Sr2CoO2Br2 (I4/mmm): theory against experiment

Lattice constant a: calculated: PBE+D3(BJ) 4.037 Å; r2SCAN+D3(BJ) 4.053 Å | expt.: 4.089 Å (powder X-ray diffraction)
Lattice constant c: calculated: r2SCAN+D3(BJ) 16.46 Å; PBE+D3(BJ) 16.5 Å | expt.: 16.408 Å (powder X-ray diffraction)